crystal & space group & case & experiment & theory & remark & result \\
\hline
trigonal Cr₂AgK₃O₈ & No. 164 & - & - & PBE0 & - & computed band-gap energy 4.34 eV \\
rhombohedral Cu₂Mg₃O₅ & No. 166 & - & - & LDA & - & magnetization M 0.00 μB/atom \\
rhombohedral GaBAsSb & No. 160 & - & - & PET-MAD-S 1.6 (machine-learned potential) & doubtful: it relaxed to a cell whose proportions differ from the given one's by over 8% & ΔEf 0.23 eV per atom \\
rhombohedral AlCdHg₄Sr₂ & No. 166 & - & - & PBEsol & - & ΔEf -0.37 eV per atom \\
chalcopyrite CuInSe2 & I-42d & - & a = 5.785, c = 11.56 Å (chalcopyrite, 298 K), density = 5.77 g/cm³ (chalcopyrite) & PBEsol & - & cell length a 5.767 Å; lattice parameter c 11.61 Å; crystallographic density Dx 5.786 g cm⁻³; average nearest-neighbor distance ⟨dNN⟩ 2.452 Å; minimum distance from In to its nearest neighbors 2.619 Å; longest In–neighbour distance in the first coordination sphere 2.619 Å \\
Ni3Ru & R-3m & - & - & PBE & - & crystallographic density Dx 9.747 g cm⁻³; average nearest-neighbor distance ⟨dNN⟩ 2.517 Å; cell length a 2.577 Å; lattice parameter c 24.62 Å; mean distance between the ruthenium site and the 12 closest atoms 2.574 Å \\
marcasite iron ditelluride & No. 58 & - & formation enthalpy = -17.2 kcal/mol (298 K) & r2SCAN & doubtful: it includes the strain energy of another functional's geometry & ΔEf -0.08 eV per atom \\
hexagonal MoWS₂Te₂ & No. 187 & -0.8% isotropic strain within the (0001) plane & - & rVV10 & - & frequency of the lowest Γ-point optical mode (negative values denote imaginary frequencies) 27.14 cm⁻¹ \\
rhombohedral Al₄GaIn₃O₁₂ & No. 146 & at 5 gigapascals & - & r2SCAN+rVV10 & - & computed Eg (direct) 3.537 eV \\
rhombohedral MnCoFe₂ & No. 166 & - & - & MEAM (force field) & - & bulk modulus B0 176 GPa \\
trigonal ReW₃S₅Se₃ & No. 156 & - & - & optB88-vdW & - & average volume per atom 19.5 Å3/atom \\
trigonal ordered In₀.₇₅Ga₀.₂₅Se & No. 156 & under uniaxial strain of -0.5% in the [11̄00] direction & - & PBE+D3(BJ) & - & cell length a 3.949 Å; lattice parameter c 16.62 Å; crystallographic density Dx 5.385 g cm⁻³; average nearest-neighbor distance ⟨dNN⟩ 2.613 Å; minimum distance from In to its nearest neighbors 2.626 Å; longest In–neighbour distance in the first coordination sphere 2.789 Å \\
cubic LAO & - & -1% isotropic strain within the (111) plane & unstrained LaAlO3 (Pm-3m): volume = 11.08 Å³/atom (diffraction) & PBEsol & - & average volume per atom 10.6 Å3/atom \\
HgInGaTe4 & I-4 & - & - & r2SCAN & doubtful & static dielectric constant ε0 13.9 \\
trigonal Al₂GaPAs₂ & No. 156 & under uniaxial strain of -0.5% in the [0001] direction & - & HSE06@PBE & - & computed band-gap energy 1.94 eV \\
tetragonal MoW₂O₉ & No. 123 & at 2 gigapascals & - & PBEsol & - & density of states N(E) averaged over approximately EF ± 0.4 eV 0.220 states/eV per atom \\
hcp cadmium & - & -1.5% isotropic strain within the (0001) plane & - & PBEsol & doubtful: the k-mesh, or the interpolation on it, may be too coarse & frequency of the lowest Γ-point optical mode (negative values denote imaginary frequencies) 40.91 cm⁻¹ \\
orthorhombic V₂Nb₂CN₃ & No. 44 & under uniaxial strain of +1.5% in the [001] direction & - & r2SCAN & - & average volume per atom 10.0 Å3/atom \\
2H-gallium(II) sulfide & - & at the lattice parameters of GaSe & unstrained GaS (P63/mmc): band gap = 2.5 eV & LAK & - & computed band-gap energy 1.76 eV \\
tetragonal SnCdO₂ & No. 99 & - & - & r2SCAN+D3(BJ) & - & crystallographic density Dx 6.542 g cm⁻³; average nearest-neighbor distance ⟨dNN⟩ 2.186 Å; cell length a 3.887 Å; lattice parameter c 4.421 Å; mean distance between the cadmium site and the 4 closest atoms 2.233 Å \\
orthorhombic AlInAsP & No. 25 & - & - & GW (G₀W₀@LDA) & doubtful: the k-points may have missed a band edge, or a crossing of bands & computed band-gap energy 1.52 eV \\
2H-SiC & P63mc & +0.75% biaxial strain in the (0001) plane & unstrained SiC (phase not stated): electron mass = 0.6 m_e (mean value) & LDA & - & electron effective mass 0.35 m_0 \\
monoclinic PbSn₂Si & No. 11 & - & - & r2SCAN & - & ΔEf 0.18 eV per atom \\
tetragonal AlRu₂Ti & No. 123 & - & - & r2SCAN & doubtful: it includes the strain energy of another functional's geometry & ΔEf -0.82 eV per atom \\
rhombohedral RuZrPb₂O₆ & No. 160 & at 8 gigapascals & - & PBEsol & - & magnetization M 0.20 μB/atom \\
monoclinic Pd₅Co₂Fe₃ & No. 12 & - & - & WC & - & density of states N(E) averaged over approximately EF ± 0.2 eV 0.909 states/eV per atom; spin polarisation of the electronic states near the Fermi level -67.62 %; maximum site-projected spin moment 3.036 μB \\
rock salt sodium bromide & - & at 2 gigapascals & NaBr (NaCl structure, Fm-3m) at ambient pressure: band gap = 7.5 eV & GW (G₀W₀@PBE) & - & computed band-gap energy 6.65 eV \\
cubic GaB₃P₄ & No. 215 & - & - & GW (G₀W₀@PBE) & - & computed band-gap energy 1.13 eV \\
tetragonal CdTlAg₄La₂ & No. 123 & [001], [110] shear strain component = +1.8% & - & PET-MAD-S 1.6 (machine-learned potential) & - & ΔE vs. the undeformed cell 0.350 meV/atom; shear stress component 0.231 GPa \\
monoclinic GeSi₂N₄ & No. 6 & under uniaxial strain of -0.8% in the [001] direction & - & PBEsol & - & electron effective mass 0.42 m_0 \\
orthorhombic Mn₄O₅ & No. 63 & - & - & r2SCAN & not the ground state & magnetization M 2.00 μB/atom \\
tetragonal lithium tantalate & No. 127 & - & LiTaO3 (trigonal, R3c): bulk modulus = 126.36 GPa (298 K, Hill average of measured adiabatic single-crystal elastic constants) & PBEsol & - & bulk modulus B0 160 GPa \\